Simulation summary

Calculations on Cu2KNaTe2(11-20) surface in P-3m1, no. 164 (film 11.0 angstroms in thickness) with DFT-r2SCAN yield a calculated Eg (direct) of 1.617 eV.
With HSE06+D3, we obtain for vanadia (V2O5) in C2/m, no. 12 a calculated Eg (direct) of 3.548 eV. As measured, V2O5 (Pmmn) has a smallest direct gap of 2.3 eV (powder, diffuse reflectance).
Calculations on a (11-20) film of In4P3Sb (about 11 Å thick ({110} on the underlying cubic axes)) with DFT-PBEsol yield a calculated Eg (direct) of 0.782 eV.
Calculations on the (100) surface of AgCd2AlO4 in I-42m (7.6 Å film) with DFT (LDA) yield a calculated Eg (direct) of 0.339 eV.